compound & symmetry & method & remark & bulk modulus [GPa] & measured \\
\hline
GaAl₃Te₆ & #1 & DFT (PBEsol) & - & 27 & - \\
RhCuO₂ & #12 & PET-OMAD-S (machine-learned potential) & - & 178 & - \\
Ca3BeN2O & P4/mmm & PET-OMAD-S (machine-learned potential) & - & 95 & - \\
MgCu2Cd & Fm-3m & r2SCAN meta-GGA & - & 92 & - \\
Cd₃MgTi₈ & #12 & DFT (PBEsol) & - & 96 & - \\
Al₄NiCuIr₂ & #21 & HSE06 hybrid DFT & - & 195 & - \\
CsRbH2Br4 & I422 & vdW-DF3-opt2 & - & 13 & - \\
In₄PSb₃ & #115 & DFT (PBEsol) & - & 47 & - \\
MoWTiTa & #216 & PET-OMAD-S (machine-learned potential) & - & 196 & - \\
RhZr₂P & #38 & DFT (PBEsol) & - & 168 & - \\
Hf₂SiGeO₈ & #119 & DFT (PBEsol) & - & 225 & - \\
Ga4PAs2Sb & P-4m2 & DFT-LDA & - & 74 & - \\
PbK₂F₂Cl₂ & #139 & DFT (PBEsol) & - & 26 & - \\
VNb & Fd-3m & r2SCAN meta-GGA & - & 179 & VNb (alloy, Im-3m): bulk modulus 153.8 GPa (from elastic constants measured by in-situ neutron diffraction) \\
MnCr₂Ta & #216 & DFT (PBEsol) & - & 260 & - \\
NbTaLu₂Se₈ & #3 & PET-MAD-S 1.6 (machine-learned potential) & doubtful: the cell is unstable against strain in DFT & 69 & - \\
HgNaSbTe₄ & #82 & HSE06 hybrid DFT & - & 11 & - \\
ZnY₂Sb₄ & #115 & DFT (PBEsol) & - & 67 & - \\
Ag3PS2Te2 & C2 & MACE-MPA-0 (machine-learned potential) & doubtful: it relaxed to a cell whose proportions differ from the given one's by over 8% & 18 & - \\
Cu3Ge & Pm-3m & DFT (PBEsol) & - & 152 & - \\
PdIrGeSi & #31 & PET-OMat-S (machine-learned potential) & - & 168 & - \\
In₅P₄Sb & #160 & MACE-MPA-0 (machine-learned potential) & - & 59 & - \\
Ga₄In₂SbP₅ & #8 & PET-OMAD-S (machine-learned potential) & - & 67 & - \\
Pt₄AlTa & #216 & EAM (force field) & - & 180 & - \\